[GW (G₀W₀@PBE)] InBN2 [P-4m2], +0.5% uniaxial strain along [110]: calculated band gap = 1.4 eV
[GW (G₀W₀@PBE)] yttrium orthoniobate (YNbO4) [P-4m2, No. 115], under an applied pressure of 20 GPa: calculated band gap = 2.7 eV [lab value: YNbO4 (C2/c) at ambient pressure: optical gap 4.4 eV (luminescence excitation spectrum)]
[PBE] gallium niobium carbide GaNbC2 [P63mc, No. 186], constrained to the GaVC2 lattice (remark: doubtful): calculated band gap = 0.2 eV
[GW (G₀W₀@PBE)] yttrium gallium nitride YGa3N4 [Pm, No. 6]: calculated band gap = 2.0 eV
[PBE] hexagonal dilithium peroxide [P63/mmc, No. 194], -0.8% [11-20] uniaxial strain: calculated band gap = 2.0 eV [lab value: unstrained LiO (P63/mmc): optical gap 3.0 eV (powder, 295 K, UV/Vis diffuse reflectance)]
[PBE] rhombohedral ferric fluoride (remark: not the ground state; doubtful): calculated band gap = 0.2 eV
[rSCAN] lead cadmium selenide PbCdSe2 [R-3m, No. 166], under an applied pressure of 1 GPa: calculated band gap = 0.7 eV
[WC] hafnium zirconium titanium silicide HfZrTi2Si4 [Pmmm, No. 47]: calculated band gap = 0.0 eV